{"compound": "SnTe2", "space_group": "P-3m1", "method": "DFT-LDA", "electronic DOS in a window of about ±0.2 eV centered on the Fermi energy [states/eV per atom]": 0.529, "average Fermi velocity [10⁵ m/s]": 9.513}
{"compound": "NbTiSi4", "space_group": "I4/mmm", "system": "constrained to the ScNbSi4 lattice", "method": "WC", "electronic DOS in a window of about ±0.2 eV centered on the Fermi energy [states/eV per atom]": 0.757}
{"compound": "Pd2CoFe2", "space_group": "I4mm", "system": "constrained to the Fe2CoNi2 lattice", "method": "r2SCAN meta-GGA", "electronic DOS in a window of about ±0.2 eV centered on the Fermi energy [states/eV per atom]": 0.692, "spin polarisation in the vicinity of the Fermi level [%]": -71.03, "highest spin magnetic moment among all atomic sites [μ_B]": 3.179}
{"compound": "ordered Sr0.5Ca0.5Al2Si2", "space_group": "P2/m", "system": "biaxially strained by -1% in the (001) plane", "method": "RPBE", "remark": "doubtful", "electronic DOS in a window of about ±0.2 eV centered on the Fermi energy [states/eV per atom]": 0.092}
{"compound": "In2SbF", "space_group": "P-6m2", "system": "under an applied pressure of 4 GPa", "method": "r2SCAN+rVV10", "remark": "doubtful", "electronic DOS in a window of about ±0.2 eV centered on the Fermi energy [states/eV per atom]": 0.457}
{"compound": "PbGePAs", "space_group": "R3m", "method": "DFT-LDA", "electronic DOS in a window of about ±0.2 eV centered on the Fermi energy [states/eV per atom]": 0.327, "average Fermi velocity [10⁵ m/s]": 9.086}
{"compound": "Li2CdPb", "space_group": "F-43m", "method": "LAK", "electronic DOS in a window of about ±0.2 eV centered on the Fermi energy [states/eV per atom]": 0.133}
{"compound": "ordered Sn0.625Ge0.375", "space_group": "Cm", "system": "+3% uniaxial strain parallel to [010]", "method": "GGA-PBEsol", "electronic DOS in a window of about ±0.2 eV centered on the Fermi energy [states/eV per atom]": 0.103, "E_strain [meV per atom]": 5.592, "axial stress under uniaxial loading (tensile positive) [GPa]": 2.008}
{"compound": "Pd6GeSi2", "space_group": "P-6", "method": "PBE+SOC", "remark": "doubtful: the k-mesh, or the interpolation on it, may be too coarse", "electronic DOS in a window of about ±0.2 eV centered on the Fermi energy [states/eV per atom]": 0.215}
{"compound": "AuCu3-type Ga3Sc", "method": "vdW-DF-cx", "electronic DOS in a window of about ±0.2 eV centered on the Fermi energy [states/eV per atom]": 0.411, "average Fermi velocity [10⁵ m/s]": 7.026, "Voigt–Reuss–Hill shear modulus [GPa]": 42.47, "VRH Young's modulus [GPa]": 108.6, "elastic stiffness coefficient c11 [GPa]": 140.4, "elastic stiffness coefficient c12 [GPa]": 52.04}
{"compound": "Heusler MnPd2Sb", "space_group": "Fm-3m", "system": "+1.6% uniaxial strain along [001]", "method": "r2SCAN+rVV10", "electronic DOS in a window of about ±0.2 eV centered on the Fermi energy [states/eV per atom]": 0.331, "average Fermi velocity [10⁵ m/s]": 6.574, "spin polarisation in the vicinity of the Fermi level [%]": -5.70, "highest spin magnetic moment among all atomic sites [μ_B]": 4.178, "experiment": "unstrained MnPd2Sb (Fm-3m): ordered moment 4.4 μB (for Mn, magnetic and neutron diffraction study)"}
{"compound": "VTiHfN3", "space_group": "P3m1", "system": "under an applied pressure of 16 GPa", "method": "r2SCAN meta-GGA", "electronic DOS in a window of about ±0.2 eV centered on the Fermi energy [states/eV per atom]": 0.455}
{"compound": "WZrC", "space_group": "P3m1", "method": "GGA-PBE", "electronic DOS in a window of about ±0.2 eV centered on the Fermi energy [states/eV per atom]": 0.525, "average Fermi velocity [10⁵ m/s]": 2.087}
{"compound": "FeNi", "space_group": "C2/m", "system": "-1.5% uniaxial strain parallel to [010]", "method": "GGA-PBE", "electronic DOS in a window of about ±0.2 eV centered on the Fermi energy [states/eV per atom]": 0.945, "average Fermi velocity [10⁵ m/s]": 2.737, "spin polarisation in the vicinity of the Fermi level [%]": -63.55, "highest spin magnetic moment among all atomic sites [μ_B]": 2.612, "E_strain [meV per atom]": 2.187, "axial stress under uniaxial loading (tensile positive) [GPa]": -4.072, "experiment": "unstrained Fe0.5Ni0.5 (alloy, Fm-3m): ordered moment 2.6 μB (for Fe, neutron diffraction and magnetometry)"}
{"compound": "hafnium diselenide (HfSe2)", "space_group": "P63/mmc", "method": "rev-vdW-DF2", "remark": "doubtful", "electronic DOS in a window of about ±0.2 eV centered on the Fermi energy [states/eV per atom]": 0.142}
{"compound": "lead iron tantalate (Pb2FeTaO6)", "space_group": "P4/mmm", "system": "biaxially strained by +1.6% in the (001) plane", "method": "r2SCAN meta-GGA", "remark": "not the ground state", "electronic DOS in a window of about ±0.2 eV centered on the Fermi energy [states/eV per atom]": 0.053, "spin polarisation in the vicinity of the Fermi level [%]": -32.56, "highest spin magnetic moment among all atomic sites [μ_B]": 3.931, "experiment": "unstrained Pb2FeTaO6 (alloy, R3m): ordered moment 3.08 μB (for Fe, 10 K, neutron powder diffraction)"}